Crystal; Symmetry; System; Functional; Remark; Result; expt.
RhFe₃Si₄; R3, no. 146; -; r2SCAN meta-GGA; -; heat of formation -0.39 eV/atom; -
TlFeO₄C; P2₁2₁2, no. 18; -; r2SCAN+U; -; heat of formation -1.46 eV/atom; -
LaNb2O6; C2/m; -; r2SCAN meta-GGA; -; compression modulus 134 GPa; -
Mg5O3; R-3m; -; r2SCAN meta-GGA; -; "density 2.87 g/cm³; energy above the convex hull of competing phases 136 meV/atom; cohesive energy of the solid 4.23 eV/atom; D(EF) 0.13 per eV per atom"; -
TiSbTe₄; P2₁/m, no. 11; -; r2SCAN+rVV10; -; magnetic moment per atom 0.00 μB per atom; -
CsBO₂; I4/mcm, no. 140; -; r2SCAN meta-GGA; -; volume 20.8 Å³/atom; CsBO2 (R-3c): volume = 18.71 Å³/atom (diffraction)
ZrPdO₃; P2₁, no. 4; -; r2SCAN meta-GGA; -; volume 11.8 Å³/atom; -
Ga₃W₂Si; Cmce, no. 64; without spin polarization; r2SCAN meta-GGA; -; calculated band-gap energy 0.00 eV; -
AlCuCrTi; F4̄3m, no. 216; -; DFT (PBEsol); -; volume 13.2 Å³/atom; -
Li2(B2H7)(BH4); Pmn21; -; r2SCAN meta-GGA; -; magnetic moment per atom 0.00 μB per atom; -
V₃ScMg₂N₆; C2/m, no. 12; -; r2SCAN meta-GGA; the magnetic order is undecided; magnetic moment per atom 0.00 μB per atom; -
Fe₉Ge(310); C2, no. 5; -; r2SCAN meta-GGA; -; surface formation energy 2.08 J m-2; -